Calculations on barium ruthenium tin oxide (Ba2RuSnO6) [P4/mmm] with PBE yield an a-axis lattice constant of 5.840 angstrom, a lattice parameter c of 4.091 angstrom, a D_calc of 7.026 g/cc, an average nearest-neighbor distance ⟨dNN⟩ of 2.212 angstrom, a shortest O nearest-neighbour distance of 2.035 angstrom and a largest O–ligand distance in the first coordination shell of 2.095 angstrom.

Calculations on LiAsSe2 [R-3m] with PBE yield a calculated band gap of 0.84 eV. In experiments on LiAsSe2 (Cc), the band gap is 1.11 eV (powder).

Calculations on mercury zinc sulfide (HgZn3S4) [Pm] (at a pressure of 6 GPa) with WC yield a calculated minimum vertical band gap of 1.269 eV.

With GW (G0W0 from PBE), we obtain for AgAsClIn [P3m1] a calculated minimum vertical band gap of 0.868 eV.

Calculations on β-lithium aluminum hydride (+1% strain applied along the [001] axis) with PBEsol yield a conduction-band effective mass of 0.49 m_0.

Calculations on AsMg6P3 [R-3m] with PBE+D3(BJ) yield a conduction-band effective mass of 0.12 m_0.

With SevenNet-0 (machine-learned potential), we obtain for TiNbRu2 [Fm-3m] (at 15 GPa) a cell volume per atom of 14.5 A^3/atom.

Calculations on LiInO2 [P4/nmm] (+1.5% biaxial strain in the (001) plane, other dimensions held) with LDA yield a calculated band gap of 1.17 eV. Experimentally, LiInO2 (I41/amd) has an optical gap of 4.0 eV (from a Tauc plot, at an unstated temperature, by diffuse reflectance, on a powder).

With MACE-MPA-0 (machine-learned potential), we obtain for chalcopyrite silver gallium telluride a single-crystal elastic constant C44 of 20.69 GPa, a Poisson's ratio (Hill) of 0.328, a polycrystalline longitudinal sound velocity of 3.152 km/s, a S-wave velocity of the polycrystalline material of 1.595 km/s and a Debye temperature ΘD from the average sound velocity of 168.1 K. Experimentally, AgGaTe2 (I-42d) has a longitudinal speed of sound of 2.99 km/s and a Debye temperature of 212 K (chalcopyrite).

Calculations on magnesium cadmium zinc selenide (MgCdZn3Se5) [R3m] with RPBE yield a harmonic mean of the directional hole effective masses of 0.407 m_0.

Calculations on hafnium silicate (HfSiO4) [P-3m1] (lattice fixed to that of GeSiO4) with HSE06@PBE yield a calculated band gap of 5.39 eV. Measurements on unstrained HfSiO4 (amorphous) find a band gap of 6.0 eV.

With MACE-MPA-0 (machine-learned potential), we obtain for SiGe [I-4m2] a cell volume per atom of 21.7 A^3/atom.

With LDA, we obtain for AsB2N [C2/m] (remark: doubtful: it includes the strain energy of another functional's geometry) a ΔEf of -0.23 eV atom⁻¹.

With PBEsol, we obtain for La4Zr3O12 [R-3] a harmonic mean of the directional hole effective masses of 1.095 m_0.

With PBE, we obtain for magnesium selenide (MgSe) [P63mc] (applied [11-20]–[1-100] shear of +2.4%) a calculated band gap of 2.50 eV. In the lab, unstrained MgSe (zincblende, F-43m) shows a band gap of 4.0 eV.

Calculations on MnFe2 intermetallic [C2/m] with PBEsol yield a ΔEf of -0.01 eV atom⁻¹.

Calculations on LiRhAl2 intermetallic [Fm-3m] with PBE yield a cell volume per atom of 13.7 A^3/atom. In experiments on it, the volume is 13.35 Å³/atom (diffraction).

Calculations on calcium zinc platinum fluoride (CaZnPt2F12) [P-1] with PBE yield a calculated band gap of 2.26 eV.

Calculations on VWN2 [Pmm2] with PET-OMat-S (machine-learned potential) yield a cell volume per atom of 9.5 A^3/atom.

Calculations on Pb4S2SeTe [Cmmm] with AM05 yield a cell volume per atom of 28.7 A^3/atom.

Calculations on calcium cerium tungsten sulfide (Ca2CeWS6) [P4/mmm] with r2SCAN (remark: doubtful: it includes the strain energy of another functional's geometry) yield a ΔEf of -1.22 eV atom⁻¹.

Calculations on RhNi3CuAl5 intermetallic [P4mm] with SevenNet-0 (machine-learned potential) yield a single-crystal elastic constant C44 of 43.87 GPa, a Poisson's ratio (Hill) of 0.406, a polycrystalline longitudinal sound velocity of 5.641 km/s, a S-wave velocity of the polycrystalline material of 2.243 km/s and a Debye temperature ΘD from the average sound velocity of 324.7 K.

Calculations on a sheet of strontium hafnium selenide (SrHfSe6) with PBEsol yield an average nearest-neighbor distance ⟨dNN⟩ of 2.770 angstrom, a thickness between the outermost atoms of 8.679 angstrom, an a-axis lattice constant of 3.857 angstrom and a mean first-shell distance at the Se site of 2.932 angstrom.

Calculations on hafnium zirconium oxide (HfZr3O8) [Pmm2] with PBEsol yield a largest Zr–ligand distance in the first coordination shell of 2.078 angstrom.

With PBE+D3, we obtain for Ga3PAsSb [Imm2] a cell volume per atom of 24.7 A^3/atom.

With r²SCAN+rVV10, we obtain for CFeO2Sr [P4/mmm] (+1.5% strain applied along the [001] axis) a magnetic moment per atom of 0.37 μB per atom.

Calculations on tantalum carbide (TaC) [P63/mmc] with r²SCAN+D3(BJ)-ATM yield a bulk modulus B0 of 272 GPa. Experiment gives TaC (Fm-3m) a bulk modulus of 330 GPa (298 K, isothermal).

With RPBE, we obtain for rock-salt scandium nitride a GH of 151.5 GPa, an E_VRH of 359.5 GPa, a single-crystal elastic constant C11 of 369.1 GPa, a single-crystal elastic constant C12 of 101.7 GPa, a single-crystal elastic constant C44 of 164.7 GPa and a Poisson's ratio (Hill) of 0.186.

With PBE, we obtain for Hf2PtNiSn2 intermetallic [R3m] a harmonic mean of the directional hole effective masses of 0.494 m_0.

Calculations on NiAs-type VP [P63/mmc] with PET-OMat-S (machine-learned potential) yield a cell volume per atom of 13.3 A^3/atom. When it is measured, the volume is 13.62 Å³/atom (diffraction).

Calculations on hafnium molybdenum carbide (HfMoC2) [R-3m] with PBE yield a cell volume per atom of 11.4 A^3/atom.

Calculations on ZrVHg [I4mm] with PET-OMat-S (machine-learned potential) yield a single-crystal elastic constant C11 of 150.7 GPa, a single-crystal elastic constant C12 of 69.97 GPa, a single-crystal elastic constant C13 of 105.1 GPa, a single-crystal elastic constant C33 of 136.9 GPa and a single-crystal elastic constant C44 of -3.35 GPa.